| compound | symmetry | case | theory | remark | result | measured |
|---|---|---|---|---|---|---|
| Hf<sub>5</sub>CN<sub>4</sub> | C2/m | -1% strain applied along the [010] axis | GGA-PBE | - | largest Hf–ligand distance in the first coordination shell 2.312 Å; average transverse strain 0.253 % | - |
| h-BN | P63/mmc | -0.8% uniaxial strain along [1-100] | non-SCC DFTB+LJ (tight binding) | doubtful | harmonic mean of the directional hole effective masses 0.939 m₀ | - |
| CaNiCr3O8 | R-3m | - | PBE+U | - | atomic volume 13.0 Å^3/atom | - |
| wurtzite CdS | P6<sub>3</sub>mc | -1.2% equibiaxial strain in (11-20) | Stillinger-Weber (force field) | - | atomic volume 24.4 Å^3/atom | unstrained CdS (P63mc): volume 25.12 Å³/atom (diffraction) |
| TiSiO4 | P2 | -1% biaxial strain in the (001) plane | GGA-PBEsol | - | cell parameter a 5.757 Å; unit-cell edge length b 5.275 Å; lattice parameter c 9.257 Å; mass per unit volume 2.480 g/cc; average nearest-neighbor distance 1.676 Å; shortest O–neighbor distance in the first coordination shell 1.626 Å | - |
| K<sub>6</sub>Si<sub>2</sub>O<sub>7</sub> | P2<sub>1</sub>/c | - | LDA | - | electron effective mass m* 0.47 m₀ | - |
| Pb<sub>2</sub>ScNbO<sub>6</sub> | Amm2 | - | r²SCAN | - | harmonic mean of the directional hole effective masses 0.619 m₀ | - |
| AgAlO<sub>2</sub> | P6<sub>3</sub>/mmc | +4.5% (0001) biaxial strain, out-of-plane dimension fixed | GW (G0W0@PBEsol) | - | calculated lowest direct band-gap energy E<sub>dir</sub> 4.033 eV | - |
| A15 Mo<sub>3</sub>Ga | - | +1% equibiaxial strain in (001) | PET-MAD-S 1.6 (machine-learned potential) | - | E<sub>strained</sub> − E<sub>unstrained</sub> 3.792 meV/atom; average in-plane stress (tensile positive) 4.057 GPa | - |
| Ba2Sr2V2O9 | P63/m | - | PBE+U | - | cell parameter a 5.834 Å; lattice parameter c 16.51 Å | - |
| PbCdS<sub>2</sub> | P3m1 | fixed PbZnS<sub>2</sub> cell | GGA-PBEsol | - | average nearest-neighbor distance 2.698 Å; mean distance between the cadmium site and the 6 closest atoms 2.639 Å | - |
| TaWS<sub>2</sub>Se<sub>2</sub> | P3m1 | +1.5% equibiaxial strain in (0001) | r²SCAN | - | density of electronic states g(E) within roughly 0.2 eV on either side of the Fermi level 0.412 states/eV per atom | - |
| tetragonal perovskite SrRuO<sub>3</sub> | I4/mcm | -2.4% equibiaxial strain in (001) | GGA-PBE | - | total magnetic moment per atom 0.37 μB/atom | unstrained SrRuO3 (GdFeO3-type orthorhombic perovskite, Pnma): saturation moment per atom 0.32 μB (approximate) |
| D022 TaAl<sub>3</sub> | - | - | GGA-PBE | - | density of electronic states g(E) within roughly 0.2 eV on either side of the Fermi level 0.164 states/eV per atom; avg. Fermi velocity v<sub>F</sub> 3.460 10⁵ m/s; free-carrier plasma energy averaged over all directions 1.958 eV; basal-plane Drude plasma energy ħω_p 1.915 eV; unscreened plasma frequency along c 2.041 eV; orientationally averaged ρλ figure of merit 50.28 10⁻¹⁶ Ω m² | - |
| HfZrCN | Cm | - | PET-OMAD-S (machine-learned potential) | - | atomic volume 12.0 Å^3/atom | - |
| tetragonal Mn2Sb | P4/nmm | +3% uniaxial strain along [001], other dimensions held | GGA-PBE | doubtful | E<sub>strained</sub> − E<sub>unstrained</sub> 4.744 meV/atom | - |
| MgCdZn<sub>2</sub>S<sub>4</sub> | Pm | +3% equibiaxial strain in (001) | HSE06@PBE | - | calculated E<sub>g</sub> 2.68 eV | - |
| Y<sub>3</sub>Ni<sub>6</sub>Si<sub>2</sub> | Im-3m | under uniaxial strain of +2.4% in the [111] direction, other dimensions fixed | GGA-PBE | - | E<sub>strained</sub> − E<sub>unstrained</sub> 5.442 meV/atom | - |
| Pb3Zr2O7 | I4/mmm | - | WC | - | calculated E<sub>g</sub> 2.01 eV | - |
| natrite (Na<sub>2</sub>CO<sub>3</sub>) | - | - | LDA | - | calculated lowest direct band-gap energy E<sub>dir</sub> 3.905 eV | - |
| PtS | P4<sub>2</sub>/mmc | +1.5% equibiaxial strain in (001) | GFN1-xTB (tight binding) | doubtful: it relaxed to a cell whose proportions differ from the given one's by over 8% | min. optical phonon freq. at Γ (imag. as negative) 76.62 1/cm | - |
| ordered MgSe<sub>0.75</sub>S<sub>0.25</sub> | P-43m | - | PET-OMat-S+D3(BJ) (machine-learned potential) | - | atomic volume 24.9 Å^3/atom | - |
| Ru<sub>2</sub>CoCuAl<sub>2</sub> | P4/mmm | - | SevenNet-0 (machine-learned potential) | - | atomic volume 13.0 Å^3/atom | - |
| cubic CsPbF<sub>3</sub> | Pm-3m | - | GGA-PBEsol | - | atomic volume 22.2 Å^3/atom | volume 22.12 Å³/atom (diffraction) |